MACE-MPA-0+D3(BJ) (machine-learned potential) run on CaZnTa2N2O4 [I-42m] finished: volume per atom = 11.9 Å³ per atom
MACE-MPA-0 (machine-learned potential) run on Ta6VCr2Co3 [Immm] finished: volume per atom = 14.7 Å³ per atom
MACE-MPA-0+D3(BJ) (machine-learned potential) run on SrScAgS3 [Cmcm] finished: volume per atom = 20.6 Å³ per atom
PBEsol run on SrAg5Ga [I-4m2] finished: volume per atom = 19.3 Å³ per atom
PBEsol run on BeCd3Te4 [Amm2] finished: volume per atom = 30.9 Å³ per atom
r2SCAN run on InGa2As2Sb [Cm] finished: volume per atom = 26.5 Å³ per atom
OFR2 run on L12 TiIr3 [Pm-3m], under biaxial strain of -1% in the (001) plane finished: volume per atom = 14.0 Å³ per atom; vs observed: unstrained TiIr3 (Pm-3m): volume 14.21 Å³/atom (diffraction)
PBEsol run on LiCuInAlTe4 [I-4] finished: volume per atom = 29.3 Å³ per atom
PBEsol run on ordered MgGe0.5Sn0.5 [I4/mmm] finished: volume per atom = 20.9 Å³ per atom
vdW-DF-cx run on Ba2ZrPbO6 [I4/m] finished: volume per atom = 15.4 Å³ per atom
MS-B86bl run on Pt2Cd3 [P-3m1] finished: volume per atom = 19.8 Å³ per atom
r²SCAN+D3(BJ)-ATM run on Sc6CuAuIn4 [I4/mmm], -1.5% biaxial strain in the (001) plane finished: volume per atom = 20.6 Å³ per atom